With PET-MAD-S 1.6 (machine-learned potential), we obtain for BaPd2SnSb (space group P4/nmm) a shear modulus (Hill average) of 12.96 GPa, a Young's modulus (Hill average) of 36.66 GPa, an elastic constant C11 of 111.0 GPa, an elastic constant C12 of 36.34 GPa, an elastic constant C13 of 61.17 GPa and an elastic constant C33 of 103.5 GPa.
With PET-OMAD-S (machine-learned potential), we obtain for GaSi3C3N (space group Pm) a volume of 10.5 Å³ per atom.
Calculations on ScRuSi(10-10) (space group P-62m) (film thickness 11.9 Å) with HSE (remark: doubtful: it includes the strain energy of another functional's geometry) yield a surface energy of 2.42 J/m².
With r²SCAN, we obtain for Ti3Ru2Pt(110) (space group P4/mmm) (film thickness 6.6 Å) a surface energy of 2.06 J/m².
Calculations on Co2NiGa3 (space group P4/mmm) with HISS yield a density of states within about 0.2 eV of the Fermi level of 0.158 states/eV per atom.
With r²SCAN+rVV10, we obtain for Sb substituting for Pt in PtTeCl2 (space group P21/m) (1 in 8) a lattice constant a of 7.574 Å, a lattice constant b of 3.745 Å, a lattice constant c of 7.882 Å, a mean distance from the doped site to its 5 nearest neighbours of 2.921 Å and a change in volume per atom of 1.940 %.
Calculations on 1T-TiSe2 (space group P-3m1) with DFT-LDA yield a density of states within about 0.4 eV of the Fermi level of 0.357 states/eV per atom.
With GGA-PBEsol, we obtain for a neutral S vacancy in Co3Sn2S2 (space group R-3m) (28-atom cell) a density of states within about 0.4 eV of the Fermi level of 0.611 states/eV per atom, a spin polarisation near the Fermi level of 5.20 %, a net spin moment of the cell of 3.683 μB and a largest spin moment on one atom of 0.659 μB.
With r²SCAN, we obtain for substitutional Sc on the Ti site (Sc(Ti)) in TiPtCu4 (space group F-43m) (substituted fraction x = 1/4) a substitution energy of -0.75 eV.
With r²SCAN, we obtain for substitutional Sn on the Ga site (Sn(Ga)) in LaPd4Ga (space group Cmmm) (with 12.5% tin) a density of states within about 0.4 eV of the Fermi level of 0.361 states/eV per atom.
Calculations on cobalt metal(0001) (space group P6/mmm) (film thickness 8.8 Å) with optPBE-vdW yield a work function of 5.02 eV. When Co (hcp, P63/mmc) is measured, the work function is 5.1 eV ((0001) face, 300 K, photoemission).
Calculations on a neutral P vacancy (next to 4 Ga) in In3Ga5P2Sb6 (space group Pmm2) (32-atom cell, from the pure elements) with GGA-PBEsol yield a formation energy of 1.95 eV.
Calculations on neutral O at an interstitial site (O(i)) in Sc6MnAs2 (space group P-62m) (cell size N_atoms = 27) with PBEsol+DMFT yield a largest lasting moment of a d shell in the paramagnet of 0.327 μB and a largest instantaneous moment of a d shell of 2.151 μB.
Calculations on neutral Cu at an interstitial site (Cu(i)) in ordered MoS0.5Se0.5Te (space group Pm) (36-atom supercell, elemental reference states) with DFT-LDA (remark: doubtful: it includes the strain energy of another functional's geometry) yield a formation energy of 1.06 eV.
With GGA-PBEsol, we obtain for a neutral Nb vacancy in TiMo2NbC4 (space group P-1) (32-atom cell) a density of states within about 0.4 eV of the Fermi level of 0.347 states/eV per atom.
With SG4, we obtain for SrNiCuSi (space group P-6m2) a density of states within about 0.4 eV of the Fermi level of 0.502 states/eV per atom.
Calculations on KTaO3 (space group C2/c) with MACE-MPA-0+D3(BJ) (machine-learned potential) yield a formation energy of -2.77 eV per atom. As measured, KTaO3 (perovskite, Pm-3m) has a formation enthalpy of -1408 kJ/mol, or -2.919 eV/atom (powder, calorimetry).
Calculations on dialuminum trisulfide (space group Cmc21) with r²SCAN+D3(BJ) yield a formation energy of -1.32 eV per atom. Measurements on Al2S3 (P61) find a formation enthalpy of -724 kJ/mol (single crystal, 298 K).
With r²SCAN, we obtain for SnGe2N4 (space group Fd-3m) a density of 6.881 g/cm³, a mean distance to the nearest neighbour of 2.021 Å, a lattice constant a of 8.517 Å, a mean distance from Ge to its 4 nearest neighbours of 2.015 Å and a mean distance from Sn to its 4 nearest neighbours of 2.055 Å.
Calculations on MnVSb2O8(100) (space group Cmmm) (film thickness 9.7 Å) with HSE yield a net magnetic moment of 0.28 μB per atom.
Calculations on double perovskite Ba2LiOsO6 with AM05 yield a density of states within about 0.4 eV of the Fermi level of 0.518 states/eV per atom.
Calculations on a neutral Li interstitial in Rb2PtAs2 (space group C2/c) (30-atom cell, from the pure elements) with r²SCAN+D3(BJ) (remark: doubtful: it includes the strain energy of another functional's geometry) yield a formation energy of 0.04 eV.
Calculations on B5N4As (space group I-4m2) with GFN1-xTB (tight binding) yield a volume of 7.3 Å³ per atom.
With HLE16, we obtain for BaZrNb2O8 (space group P-3m1) (remark: doubtful) a hole mass (harmonic mean over directions) of 3.603 m_e.